* Li3InBr6 in C2/m, #12: r2SCAN+rVV10 volume 24.9 Å³/atom
* SrGa2Se4 in Cccm: r2SCAN volume 27.2 Å³/atom
* Na6BiH2Cl in Pmn21: r2SCAN+rVV10 volume 20.6 Å³/atom
* UPS in I4mm, #107: PBE volume 18.9 Å³/atom; vs lab value: UPS (P4/nmm): volume = 19.34 Å³/atom (diffraction)
* Ba2NiRuO6 in Fm-3m: r2SCAN+U volume 12.9 Å³/atom
* rock-salt AgCl: r2SCAN volume 21.3 Å³/atom; vs lab value: volume = 21.33 Å³/atom (diffraction)
* Co4RhH in I4/m, #87: r2SCAN volume 10.1 Å³/atom
* KSnAs in P63mc, #186: PBE volume 32.6 Å³/atom; vs lab value: volume = 31.13 Å³/atom (diffraction)